Formula	Space group	Case	Method	Result	measured
Ag	Fm-3m	-	revPBE+D3(BJ)	bulk modulus B_0 118 GPa	bulk modulus 100.7 GPa (fcc)
Li2AuGe	F-43m	-	GGA-PBE	volume 15.4 Å³ per atom	volume 14.68 Å³/atom (diffraction)
TiMo4Cr3N8	P3m1	at 2 GPa	optB86b-vdW	density of states N(E) averaged over approximately E_F ± 0.4 eV 0.565 states/eV per atom	-
Mg2HgZnS4	Cm	in the Mg2HgZnSe4 lattice	GGA-PBEsol	theoretical lowest direct band-gap energy E_dir 1.120 eV	-
Sr2VTaO6	P4/mmm	-	GGA-PBEsol	density of states N(E) averaged over approximately E_F ± 0.2 eV 0.241 states/eV per atom; spin polarization around the Fermi energy 70.24 %; largest local magnetic moment (spin contribution) 1.337 μ_B	-
Hg2Cd3S4Se	R3m	-	PET-MAD-S 1.6 (machine-learned potential)	volume 26.3 Å³ per atom	-
MnCoNi6	P4/mmm	+1.6% biaxial (001) strain at constant perpendicular cell length	GGA-PBE	total magnetic moment per atom 1.12 Bohr magnetons per atom	-
InGaTe2	P63mc	-	HSE06@PBE	theoretical energy band gap 0.59 eV	-
Na2Li2OSe	R-3m	on the lattice of Na2Li2OTe	HSE06@PBE	theoretical energy band gap 2.00 eV	-
MnInAl	Fmmm	-2.4% biaxial (010) strain at constant perpendicular cell length	GGA-PBEsol	mean nearest-neighbor separation 2.550 Å; shortest In–neighbor distance in the first coordination shell 2.632 Å; longest In–X distance (X = first-shell neighbor) 3.181 Å	-
TaNbW2Se8	Pmm2	(010) biaxial strain, ε = +1.6%	rev-vdW-DF2	density of states N(E) averaged over approximately E_F ± 0.4 eV 0.376 states/eV per atom; strain energy E_s 6.679 meV per atom; average in-plane stress (tensile positive) 3.172 GPa	-
Sr3ZrTi2O9	Cmmm	(001) biaxial strain, ε = -2.25%	r2SCAN meta-GGA	longest Ti–X distance (X = first-shell neighbor) 2.035 Å; perpendicular strain ε_⊥ along the (001) normal 1.325 %	-